Calculated properties

r²SCAN gives Re3MnC (P3m1) a calculated density of 16.22 g/cm³, an E_coh per atom of 6.62 eV per atom and a DOS at the Fermi level of 0.506 per eV per atom.

r²SCAN predicts that lanthanum beryllium hydride (LaBe₂H₇) (#4) has a calculated density of 2.68 g/cm³ and an E_coh per atom of 3.09 eV per atom.

HSE gives NbCs₂SBr₅ (#107) a calculated electronic band gap of 2.48 eV.

r²SCAN gives Cs2KYbF6 (Fm-3m) a calculated electronic band gap of 1.22 eV.

GGA-PBE predicts that Ca2PdGe3 (P6/mmm) has a heat of formation of -0.68 eV per atom.

HSE06+D3 predicts that Bi2O3 (P4/nmm) has a calculated electronic band gap of 1.03 eV. Experiment gives Bi2O3 (α, monoclinic, P21/c) a band gap of 2.85 eV.

GGA-PBE predicts that TlI (F-43m) has an atomic volume of 62.8 Å3/atom. Experiment gives TlI (Pm-3m) a volume of 36.99 Å³/atom (diffraction).

r²SCAN predicts that CsClO₄ (#125) has a heat of formation of -0.72 eV per atom. When CsClO4 (orthorhombic, Pnma) is measured, the formation enthalpy is -434.6 kJ/mol, or -0.7507 eV/atom (298 K).